In the lab, undoped Zn2PN3 (Cmc21) shows a band gap of 4.2 eV (powder, N K-edge X-ray emission and absorption spectroscopy). With r²SCAN, we obtain for a substitutional Ge impurity at the Zn site in Zn$_2$PN$_3$ (Cm, #8) (1 in 12) a computed widest gap in the density of states around E$_F$ of 1.820 eV and a computed highest occupied to lowest unoccupied eigenvalue gap of 1.820 eV.

With rMS-RPBEl, we obtain for a neutral Sc vacancy (site 2 of 4) in Sc5Al3N8 (P-4) (32-atom cell) (remark: doubtful: the cell, or its vacuum, may be too small for this result) a computed widest gap in the density of states around E$_F$ of 1.456 eV and a computed highest occupied to lowest unoccupied eigenvalue gap of 0.000 eV.

Calculations on MnPbNa$_2$Cl$_6$ (R3, #146) with DD-PBE0 yield a computed widest gap in the density of states around E$_F$ of 5.598 eV, a computed highest occupied to lowest unoccupied eigenvalue gap of 5.598 eV and a maximum spin magnetic moment on a single atom of 4.585 μB.

Calculations on a substitutional Ru impurity at the W site in scheelite-type WBaO$_4$ (25% Ru) with HISS yield a computed widest gap in the density of states around E$_F$ of 3.425 eV, a computed highest occupied to lowest unoccupied eigenvalue gap of 3.425 eV, a total spin moment m$_s$ of the cell of 2 μB and a maximum spin magnetic moment on a single atom of 1.003 μB.

With GGA-PBEsol, we obtain for Br substituting for Cl in a sheet of CdClI (1 in 12) a computed widest gap in the density of states around E$_F$ of 2.870 eV and a computed highest occupied to lowest unoccupied eigenvalue gap of 2.870 eV.

With GGA-PBEsol, we obtain for a substitutional Sc impurity at the Y site in YNaPO$_4$F (C2/m, #12) (1 in 4) a computed widest gap in the density of states around E$_F$ of 4.599 eV and a computed highest occupied to lowest unoccupied eigenvalue gap of 4.599 eV.

Calculations on neutral antisite Al on the B sublattice in AlGaBN$_3$ (Cmc2$_1$, #36) (24-atom cell) with HISS yield a computed widest gap in the density of states around E$_F$ of 5.952 eV and a computed highest occupied to lowest unoccupied eigenvalue gap of 5.952 eV.

With DD-r²SCANH, we obtain for NiCaRb$_2$F$_6$ (Fm$\bar{3}$m, #225) a computed widest gap in the density of states around E$_F$ of 10.48 eV, a computed highest occupied to lowest unoccupied eigenvalue gap of 10.48 eV and a maximum spin magnetic moment on a single atom of 1.855 μB.

Calculations on Rb₄KH₅ (No. 166) with HSE yield a computed widest gap in the density of states around E$_F$ of 3.977 eV and a computed highest occupied to lowest unoccupied eigenvalue gap of 3.977 eV.

Calculations on a neutral Zr monovacancy in ZrSrO$_3$ (C2/m, #12) (40-atom cell) with DSH (remark: doubtful) yield a computed widest gap in the density of states around E$_F$ of 2.424 eV.

In the lab, AlAgS2 (I-42d) shows a band gap of 3.13 eV (chalcopyrite). With HSE, we obtain for chalcopyrite AlAgS$_2$ a computed widest gap in the density of states around E$_F$ of 3.160 eV and a computed highest occupied to lowest unoccupied eigenvalue gap of 3.160 eV.

Calculations on S substituting for Te (6-fold site) in K2Te3 (Pnma) (1 in 24) with HSE12s yield a computed widest gap in the density of states around E$_F$ of 1.098 eV and a computed highest occupied to lowest unoccupied eigenvalue gap of 1.098 eV.

Calculations on Pb substituting for Ge in Cd2GeAs4 (Pnma) (1 in 4) with r²SCAN yield a computed widest gap in the density of states around E$_F$ of 0.284 eV and a computed highest occupied to lowest unoccupied eigenvalue gap of 0.284 eV.

Experimentally, HgSe (F-43m) has a band gap of 0.0 eV (zero-gap material). Calculations on zinc-blende HgSe (F-43m) with PBE0 yield a computed widest gap in the density of states around E$_F$ of 0.355 eV and a computed highest occupied to lowest unoccupied eigenvalue gap of 0.355 eV.

With HSE, we obtain for a neutral O monovacancy (2-fold site) in Ti$_2$PbO$_5$ (Pmmn, #59) (32-atom cell) a computed widest gap in the density of states around E$_F$ of 2.117 eV and a computed highest occupied to lowest unoccupied eigenvalue gap of 1.521 eV.

With GW (G0W0 from PBE), we obtain for Ge substituting for Sn (site 1 of 4) in Mg3Sn5O8 (P4mm) (1 in 10) a computed widest gap in the density of states around E$_F$ of 1.765 eV and a computed highest occupied to lowest unoccupied eigenvalue gap of 1.765 eV.